Computed values

formula, symmetry, case, functional, remark, result, experimental value
TaHfLuO6, Cm, -, r2SCANh, -, theoretical band-gap energy 4.78 eV, -
NiFe3GdB4, Pmn2_1, -, r2SCAN, -, mass per unit volume 7.82 g/cm³; energy above the lowest-energy combination of other phases 127 meV atom⁻¹; cohesive energy per atom 5.56 eV per atom; N(E_F) 0.29 per eV per atom, -
ScKGeS4, P2_1, -, G0W0 from r2SCAN, -, "smallest direct quasiparticle gap from G0W0 on top of r2SCAN 3.85 eV; E_g,dir − E_g (G0W0 on r2SCAN) 0.10 eV", -
MnRbBrCl3, R3, -, r2SCAN, -, net spin moment 0.67 μ_B/atom, -
Nb4GaTe4Se4, F-43m, -, PBE, -, mass per unit volume 6.23 g/cm³; energy above the lowest-energy combination of other phases -8 meV atom⁻¹; cohesive energy per atom 4.57 eV per atom; N(E_F) 0.92 per eV per atom, -
GaPtRh2, I4/mcm, -, r2SCAN, the crystal is unstable, ΔE for Ga(s) release 1.37 eV per atom, -
Ca2CuZn2Sb3, P-3m1, -, HSE06, -, E_f -0.66 eV per atom, -
lanthanum oxycarbonate, Imm2, -, r2SCAN, -, volume 14.7 Å3/atom, -
Mn4AsBr5, Cm, -, r2SCAN+U+rVV10, -, theoretical smallest valence-to-conduction band separation at the same k-point 2.59 eV, -
GeO2, Cmmm, -, HSE06, -, theoretical smallest valence-to-conduction band separation at the same k-point 2.61 eV; mass per unit volume 5.71 g/cm³; energy above the lowest-energy combination of other phases 217 meV atom⁻¹, "GeO2 (rutile, P42/mnm): band gap = 4.68 eV; GeO2 (tetragonal, P42/mnm): density = 6.239 g/cm³ (298 K)"
thallium metaborate, P-6m2, -, r2SCAN, -, E_f -1.94 eV per atom, -
LiHoC2N4, C2/m, -, "a learned potential, harmonic, on a structure that the potential relaxed and DFT didn't", -, "minimum optical mode frequency at Γ from a machine-learning force field (MLFF, imaginary modes negative) 28 cm⁻¹; highest Γ-point phonon frequency without LO-TO splitting (machine-learning potential) 2237 cm⁻¹; lowest phonon frequency at cell-doubling wavevectors from a machine-learning potential (negative if imaginary) 10 cm⁻¹; frequency of the most unstable phonon mode with a machine-learned interatomic potential (negative, or 0 if all modes are stable) 0 cm⁻¹; MLIP maximum phonon frequency 2252 cm⁻¹; first moment of the normalised phonon DOS from a machine-learned potential 562 cm⁻¹", -
ReWSi, Pnma, non-spin-polarized, r2SCAN, -, shear modulus of elasticity 94 GPa; Young's modulus (Y) 255 GPa, -
NiCo2VS4, P-42m, -, r2SCAN, -, E_f -0.67 eV per atom, -
YHf2TiN4, P63/mmc, -, r2SCAN, -, net spin moment 0.00 μ_B/atom, -
Ag3AsSe3, R3c, -, r2SCAN, -, mass per unit volume 6.29 g/cm³; energy above the lowest-energy combination of other phases 11 meV atom⁻¹; cohesive energy per atom 2.86 eV per atom, -
Sn3Ni3Ti2Gd, P3m1, -, r2SCAN, -, mass per unit volume 7.68 g/cm³; energy above the lowest-energy combination of other phases 41 meV atom⁻¹; cohesive energy per atom 4.69 eV per atom; N(E_F) 0.45 per eV per atom, -
Sc2CI2, Ibam, -, r2SCAN+rVV10, -, volume 28.1 Å3/atom, -
EuNaBO3, P6_3/m, -, r2SCAN, -, net spin moment 1.17 μ_B/atom, -
CeNi2Al3, P6/mmm, -, r2SCAN, -, mass per unit volume 5.83 g/cm³; energy above the lowest-energy combination of other phases 12 meV atom⁻¹; cohesive energy per atom 4.62 eV per atom; N(E_F) 0.66 per eV per atom, -
FeNiLi2O4, I-4m2, -, r2SCAN, -, maximum on-site magnetic moment 3.15 μ_B; saturation magnetization 0.00 T; spin polarization ratio at the Fermi energy (absolute value) 31 %; ferromagnetic stabilization energy relative to the lowest competing magnetic order -39 meV per magnetic atom, -
TlSbO3, I2_13, -, HSE06, -, theoretical smallest valence-to-conduction band separation at the same k-point 3.36 eV, -
VCeB4, Cmmm, temperature: 1200, "PET-OMat, by classical dynamics at 300 K", -, linear expansion coefficient α at room temperature from uMLIP molecular dynamics 8.4 10⁻⁶/K, -
iron(III) niobate, I4_1md, -, HSE06, -, theoretical smallest valence-to-conduction band separation at the same k-point 3.50 eV, "FeNbO4 (alloy, Pbcn): band gap = 2.08 eV (photoelectrochemical spectral response)"